Calculated properties

Crystal & Symmetry & Case & Functional & Remark & Result & experiment \\
\hline
tetragonal Ti5GeSb2 & I4/mcm, No. 140 & (101) facet, film 11.5 angstroms in thickness & DFT-r2SCAN & - & γ_surf 1.54 J/m^2 & - \\
trigonal Y2CuAl3 & P3m1, No. 156 & - & r2SCAN+rVV10 & - & density of states within about 0.4 eV of the Fermi energy 0.436 states/eV per atom & - \\
monoclinic Zr2Nb2C3 & C2/m, No. 12 & - & PET-OMAD-S (machine-learned potential) & without LO-TO splitting & highest Γ-point phonon frequency 643 1/cm & - \\
monoclinic TlHfS2Cl & P21/m, No. 11 & - & MACE-MPA-0 (machine-learned potential) & - & polycrystalline shear modulus in the Voigt-Reuss-Hill approximation 10.77 GPa; Young's modulus E in the Hill approximation 28.48 GPa; Poisson's ratio (Hill) 0.322; longitudinal acoustic velocity (polycrystalline average) 2.634 km/s; transverse elastic wave velocity in the polycrystal 1.349 km/s; Debye temperature ΘD from the average sound velocity 149.8 K & - \\
Cs2AgAuCl6 & I4/mmm & - & AM05 & doubtful: it includes the strain energy of another functional's geometry & formation energy per atom -1.06 eV per atom & - \\
HfTeSe4 & C2/m & sheet, 1 layer & TASK & - & electron affinity χ 4.16 eV & - \\
tetragonal ordered Mg3Ga0.5Al0.5 & P4/mmm, No. 123 & germanium substitutional on aluminum (GeAl), sublattice concentration 1/4 & DFT-r2SCAN & - & cell length a 4.305 Å; unit-cell edge length c 8.755 Å; average distance from the dopant site to its 12 nearest neighbors 3.061 Å; atomic volume change ΔΩ/Ω0 -0.614 % & - \\
tetragonal Cu2HgSnS4 & I-42m, No. 121 & - & DFT-HSE06 & - & calculated bandgap 0.74 eV & band gap 0.83 eV (powder, UV/Vis/NIR diffuse reflectance) \\